When lacunar spinel GaV₄S₈ [F4̄3m, No. 216] is calculated with HSEsol, the magnetic moment is 0.5 μB per atom. When it is measured, the saturation moment per atom is 0.062 μB.
When TiOCl [Pmmn, No. 59] is calculated with DFT-LDA, the magnetic moment is 0.0 μB per atom.
When UB₄ [P4/mbm, No. 127] is calculated with SCAN (remark: in its own antiferromagnetic order), the magnetic moment is 0.0 μB per atom.
When BaMn₂Sb₂ [I4/mmm, No. 139] is calculated with optB86b-vdW (remark: in its own antiferromagnetic order), the magnetic moment is 0.0 μB per atom.
We ran revPBE on CeIr₂ [Fd3̄m, No. 227] and found that its magnetic moment is 0.0 μB per atom.
When Cr₂₃C₆ [Fm3̄m, No. 225] is calculated with DFT-LDA, the magnetic moment is 0.0 μB per atom.
We ran r2SCAN+D4 on dwornikite (NiSO₄·H₂O) (remark: in its own antiferromagnetic order) and found that its magnetic moment is 0.0 μB per atom.
We ran optB86b-vdW on EuZn₂P₂ [P3̄m1, No. 164] and found that its magnetic moment is 1.4 μB per atom. In the lab, EuZn2P2 (P-3m1) shows a saturation moment per atom of 1.4 μB (trigonal anti-La2O3 (CaAl2Si2) type, single crystal, in a saturating field, magnetisation versus field).
When double perovskite Ba₂NiWO₆ is calculated with HSE06 hybrid DFT (remark: in its own antiferromagnetic order), the magnetic moment is 0.0 μB per atom.
We ran DFT (PBE) on Sc₂Co [I4/mcm, No. 140] and found that its magnetic moment is 0.0 μB per atom.
When hauerite (MnS₂) [Pa3̄, No. 205] is calculated with LAK (remark: in its own antiferromagnetic order), the magnetic moment is 0.0 μB per atom.
When A15 Nb₃Ge is calculated with MS2, the magnetic moment is 0.0 μB per atom.
When EuF3 [Pnma] is calculated with rev-vdW-DF2, the magnetic moment is 1.5 μB per atom.
We ran BEEF-vdW on GdNi [Cmcm, No. 63] (remark: in its own antiferromagnetic order) and found that its magnetic moment is 0.0 μB per atom. In the lab, it shows a saturation moment per atom of 3.7 μB (bulk magnetization).
When rock-salt EuTe is calculated with vdW-DF3-opt2, the magnetic moment is 3.5 μB per atom.
When FeGe(OH)₆ [P1, No. 1] is calculated with DFT (PBE), the magnetic moment is 0.3 μB per atom.